Calculated properties

With PBEsol, we obtain for a Va_Ga^× center in Ag2InGaSe4 (I-4, #82) (32-atom cell, from the pure elements) a ΔEf of 3.28 eV.

With HSE06, we obtain for Sn4Si3GeO16 (Imm2) a theoretical bandgap energy of 3.32 eV.

With HSE06, we obtain for a 2D form of AlIn7Ga4Te2Se10 (remark: doubtful) an EA of 3.88 eV.

With PBE, we obtain for a Fe_Ru center in RuIrSi4 (P4/mmm, #123) (1 in 4) a lattice parameter a of 3.990 Å, a unit-cell parameter c of 5.702 Å, a doped-site bond distance d_avg, averaged over the 8 nearest neighbours of 2.324 Å and a lattice volume change on a per-atom basis of -1.840 %.

With PBEsol, we obtain for the (110) surface of tetrataenite (NiFe) (3.5 Å film) a magnetic moment of 1.80 Bohr magnetons per atom.

Calculations on a (001) thin film of Ta (about 13 Å thick, with Ag for the outermost Ta) with PBEsol yield a mean NN distance of 2.814 Å, a thickness between the outermost atoms of 11.40 Å and a minimum distance d_min from a substitution site to any atom in the rest of the slab of 2.879 Å.

With PBE, we obtain for NiAsSe (P213) a lattice parameter a of 5.878 Å, a theoretical density of 6.951 g cm⁻³, a mean NN distance of 2.435 Å and a minimum nearest-neighbour distance of 2.422 Å. In experiments on NiAsSe (P213), a = 5.847 Å (diffraction). In experiments on NiAsSe (jolliffeite, Pa-3), the density is 7.1 g/cm³.

With r²SCAN+D3(BJ)-ATM, we obtain for TaNbO5(010) surface (P21/m, #11) (5.7 Å film) an EA of 3.56 eV.

With PBE+D3(BJ), we obtain for a 2D form of Sn2SSe3 (P21/m, #11) (1 layer) an E_f of -0.31 eV/atom.

Calculations on a Va_P^× center (site 4 of 5) in AlB4P5 (Cm, #8) (30-atom cell) with PBE yield a mean outward NN displacement Δr around the defect of 0.308 Å and a greatest distance moved by any host atom of 0.401 Å.

Calculations on α-Rh2O3 with PBE0 yield a theoretical largest energy gap near the Fermi level of 3.268 eV and a theoretical HOMO-LUMO gap of 3.268 eV. In experiments on Rh2O3 (R-3c), the band gap is 1.4 eV (I).

Calculations on Sn3PbGe4Si4 (Cm) with r2SCAN yield a ΔE_mix vs. Cm SnGeSi and Cm PbGeSi of 6.345 meV per atom.

Calculations on rutile VO2(001) surface (P42/mnm, #136) (5.7 Å film) with PET-OMat-S (machine-learned potential) yield a surface energy of 1.23 J m-2.

Calculations on a 2D form of Sb2GaP2As (Cm, #8) (1 layer) with PBEsol+D3(BJ) (remark: doubtful) yield an EA of 3.54 eV.

With vdW-DF-cx, we obtain for a neutral Ti vacancy in TiVGe4 (F222) (36-atom cell) a density of electronic states g(E) within roughly 0.4 eV on either side of the Fermi level of 0.464 states/eV per atom.

With PBEsol, we obtain for Cs2Pb2I3ClBr2 (Fmmm) an atomic volume of 43.6 A^3/atom.